Task: estimate the HISS+SOC result for trigonal N3ScTi2 [P-3m1].
Answer: calculated band gap 0.0 eV

Experiment gives AsCuMn (P4/nmm) a = 3.82, c = 6.318 Å (film, X-ray diffraction).
Task: estimate the GGA-PBEsol result for tetragonal AsCuMn [P4/nmm] (-3% biaxial strain in the (001) plane) (remark: not the ground state).
Answer: unit cell dimension a 3.433 Å, c 6.530 Å, crystal density 8.346 g/cm³, mean NN distance 2.380 Å, shortest Cu–neighbor distance in the first coordination shell 2.428 Å and distance from Cu to its farthest first-shell neighbor 2.503 Å

Q: What does MACE-MPA-0 (machine-learned potential) give for tetragonal O9Pb3SnTi2 [P4mm]?
A: The minimum optical phonon frequency ω_min at the Γ point (imaginary modes negative) is 25.92 cm⁻¹.

Task: estimate the GGA-PBEsol result for tetragonal Cs3H8Pd2Rb [P-4].
Answer: me* 1.18 m0

Q: What does GGA-PBEsol give for hexagonal C3Nb2Ta [P-6m2]?
A: The ΔEf is -0.2 eV atom⁻¹.

Q: What does r²SCAN+D3(BJ)-ATM give for tetragonal Ta2V5 [I4/mmm]?
A: The average volume per atom is 15 Å³ per atom.

Q: What does r²SCAN give for Pt6CdAg3 [Pm]?
A: The electronic DOS in a window of about ±0.4 eV centered on the Fermi energy is 0.638 states/eV per atom, the GH is 59.96 GPa, the E_Hill is 163.1 GPa, the highest Γ-point phonon frequency of the simulation cell is 207.2 cm⁻¹, the mixing enthalpy with respect to R-3m Pt3Ag2 and R-3m Pt3Cd2 is -20.42 meV/atom and the Poisson's ratio (Voigt–Reuss–Hill average) is 0.360.

Task: estimate the r²SCAN result for tetragonal CaMg2Pd3 [P4/mmm].
Answer: crystal density 6.440 g/cm³, mean NN distance 2.786 Å, unit cell dimension a 3.256 Å, c 9.919 Å and first-shell ⟨d⟩ at the Pd site 2.982 Å

Q: What does PET-OMAD-S (machine-learned potential) give for trigonal ordered ZnSe0.125Te0.875 [P3m1] (-3% biaxial strain in the (10-10) plane, other dimensions held) (remark: without LO-TO splitting)?
A: The highest optical phonon frequency at Γ is 238 cm⁻¹.

Q: What does HSE give for tetragonal Au2IrZn3 [P4/mmm]?
A: The electronic DOS in a window of about ±0.2 eV centered on the Fermi energy is 0.192 states/eV per atom, the GH is 54.60 GPa, the E_Hill is 145.2 GPa, the elastic tensor component C11 is 215.3 GPa, the elastic tensor component C12 is 106.8 GPa and the elastic tensor component C13 is 116.5 GPa.

Q: What does Stillinger-Weber (force field) give for tetragonal ordered Cd0.25Zn0.75S [P-4m2] (remark: without LO-TO splitting)?
A: The highest optical phonon frequency at Γ is 462 cm⁻¹.

Q: What does GGA-PBEsol give for tetragonal AgGa2LaPd [I-4m2]?
A: The ΔEf is -0.6 eV atom⁻¹.